Within DFT (r2SCAN), the (101̄) MgZn₂O₃ surface (space group P2₁/c, no. 14) is found to have a surface energy of 1.09 J/m².
Within DFT (r2SCAN), K₃Au₄Te₄ (space group Pbam, no. 55) is found to have an energy of formation of -0.61 eV per atom.
Ca4SiTe2 (space group I-42d) was studied in hybrid DFT (HSE06), where its calculated band gap equals 1.59 eV.
Within DFT (r2SCAN), Ni₃In₄ (space group C2/m, no. 12) is found to have a shear modulus of 34 GPa and a Young's modulus of 90 GPa.
TlBa₂Ga₃Te₂Se₆ (space group P2/m, no. 10) was studied in DFT (r2SCAN), where its shear modulus equals 14 GPa and its Young's modulus equals 36 GPa.
Within DFT (r2SCAN), Ta (space group Pm3̄n, no. 223) is found to have a volume of 18.5 Å³ per atom. Experimentally, Ta (P-421m) has a volume of 18.41 Å³/atom (diffraction).
Within DFT (r2SCAN), the (110) surface of Nd2Ge2O7 (space group Fd-3m) (remark: may be polar) is found to have a surface energy of 1.29 J/m².
Within DFT (r2SCAN), NaLa₃GeSe₃ (space group I4₁32, no. 214) is found to have a net moment of 0.00 μB per atom.
La₂SiO₄Te (space group Pbcm, no. 57) was studied in DFT (r2SCAN), where its energy of formation equals -3.24 eV per atom.
Within hybrid DFT (HSE06), Cd₂Cr₃IrS₈ (space group C2/m, no. 12) is found to have a calculated least direct gap of 1.15 eV.
Within an optimally tuned hybrid (PBE-based), HgCdSi₂As₄ (space group I4̄, no. 82) is found to have a tuned share of exact exchange at short range of 24.0 % and a spread of the Wannier function that it's tuned on of 3.81 Å².
Within DFT (PBEsol), the (111) surface of BaCoGa6 (space group P4/mmm) (no spin) is found to have a surface energy of 1.00 J/m².